Computed values

BaAl4Sb2O12 in I4/m by HSE => theoretical energy gap 5.57 eV
AgZn2AlSe4 in I-42m by r2SCAN+rVV10 => theoretical minimum direct band gap 1.67 eV
Ti3B2 in P4/mbm, (211) face by r²SCAN => vacuum work function 3.75 eV
Ge5Te6 in R-3m, (0001) face by r²SCAN => vacuum work function 4.94 eV
CdThMo3O12 in P63/m by r²SCAN => theoretical energy gap 4.13 eV
Lu2PdO4 in P2_1/c, V_O[0] defect by r²SCAN => change in net magnetic moment per vacancy 0.00 μ_B
Mn3Zn11 in Immm by r²SCAN (remark: the magnetic order is undecided) => net magnetization 0.00 Bohr magnetons per atom
potassamide in P2_1/m by rev-vdW-DF2 => net magnetization 0.00 Bohr magnetons per atom
Sc16Cu32Ga15Al in Im-3m, no spin by r²SCAN => density 6.89 g/cm³, cohesion energy 4.08 eV/atom, total density of states (TDOS) at EF 0.385 per eV per atom
SiAs in P63/mmc by r²SCAN => formation energy from the elements -0.11 eV/atom
Gd2AsI2 in P-3m1 by r2SCAN+rVV10 => interlayer sliding barrier 1.22 meV/Å²
copper manganese arsenide in Pnma, Na_i defect by r²SCAN (remark: may include the filling of a band) => voltage on addition of one Na atom -2.29 V
LaAg4Zn2 in I4/mmm, neutral La vacancy, La-rich by r²SCAN => formation enthalpy 2.45 eV
gamma-tantalum oxide nitride by HSE => theoretical minimum direct band gap 3.66 eV, theoretical electronic band gap Eg with SOC included 3.40 eV [experiment: smallest direct gap 2.59 eV (powder, optical), band gap 2.03 eV (powder, optical)]
WSi15C16 in Cm by r²SCAN => elastic shear modulus 176 GPa, Young's modulus 418 GPa
CaMg4Sn2 in R-3m by r²SCAN => compression modulus 40 GPa